chalcopyrite CuBSe2 [I-42d], Bi substituting for Se, 5% Bi
functional: DFT-PBEsol
computed maximum bandgap in the neighbourhood of the Fermi energy: 1.009 eV
computed energy gap between occupied and unoccupied states: 0.000 eV

Ba3WO6 [C2/m], As substituting for O (3-fold site), 1 in 24
functional: HISS
computed maximum bandgap in the neighbourhood of the Fermi energy: 2.061 eV
computed energy gap between occupied and unoccupied states: 2.061 eV
net spin magnetic moment per cell: 1 μB
largest single-site spin moment (m_max): 0.531 μB

Ga₅AlP₆ [P4̄m2], Mg substituting for Ga (MgGa) (site 3 of 3), 1 in 20
functional: DFT-r2SCAN
computed maximum bandgap in the neighbourhood of the Fermi energy: 1.736 eV
computed energy gap between occupied and unoccupied states: 0.000 eV

KInO₂ [R3̄m]
functional: r2SCAN+D3(BJ)
computed maximum bandgap in the neighbourhood of the Fermi energy: 2.914 eV
computed energy gap between occupied and unoccupied states: 2.914 eV

ordered Mg₀.₅Zn₀.₅S₀.₈₇₅Se₀.₁₂₅ [Pm], neutral S vacancy (VS) (site 6 of 7), 32-atom cell
functional: DFT-HSE06
computed maximum bandgap in the neighbourhood of the Fermi energy: 2.403 eV
computed energy gap between occupied and unoccupied states: 2.403 eV

KHBr₂ [I4/mcm]
functional: optB86b-vdW
computed maximum bandgap in the neighbourhood of the Fermi energy: 4.358 eV
computed energy gap between occupied and unoccupied states: 4.358 eV

wolframite-type MgWO4 [P2/c], Sr substituting for Mg, 25% Sr
functional: DFT-PBEsol
computed maximum bandgap in the neighbourhood of the Fermi energy: 3.356 eV
computed energy gap between occupied and unoccupied states: 3.356 eV
experimental value: MgWO4 (P2/c): optical gap = 4.17 eV (at an unstated temperature, by ultraviolet–visible spectroscopy, on a sample made by solid-state reaction)

ordered CdSe₀.₇₅Te₀.₂₅ [Amm2]
functional: r2SCAN+D4
computed maximum bandgap in the neighbourhood of the Fermi energy: 0.739 eV
computed energy gap between occupied and unoccupied states: 0.739 eV